Simulation summary

* Al4SnO8 in C2/m, +1.5% biaxial strain in the (001) plane: SevenNet-0 (machine-learned potential) volume per atom 11.1 Å³ per atom
* Sr2ZnMoO6 in Fm-3m, +0.75% biaxial strain in the (110) plane: PBEsol volume per atom 12.5 Å³ per atom [experimental value: unstrained Sr2ZnMoO6 (I4/m): volume = 12.46 Å³/atom (diffraction)]
* monoclinic HfV3C4 in C2/m: PBE volume per atom 9.9 Å³ per atom
* TaNb2VO10 in Pm, at 1.5 GPa: PBE volume per atom 13.4 Å³ per atom
* monoclinic AlB3N3P in Cm: LDA volume per atom 8.3 Å³ per atom
* trigonal Bi2Te in P-3m1, -0.75% biaxial strain in the (0001) plane: SevenNet-l3i5 (machine-learned potential) volume per atom 35.7 Å³ per atom
* rhombohedral AgNiAsBr in R3m: PBE volume per atom 20.3 Å³ per atom
* tetragonal CuIn3As2Se2 in P-4m2, +3% uniaxial strain along [110]: PET-MAD-S 1.6 (machine-learned potential) volume per atom 26.6 Å³ per atom
* WSeO6 in P4/mmm: PBE volume per atom 13.5 Å³ per atom
* rhombohedral SrNb3O6 in R3m: MACE-MPA-0 (machine-learned potential) volume per atom 12.8 Å³ per atom
* monoclinic CdSn3O4 in Cm: rev-vdW-DF2 volume per atom 16.5 Å³ per atom
* monoclinic VOF in P21/c, -0.5% uniaxial strain along [001]: PBEsol volume per atom 10.0 Å³ per atom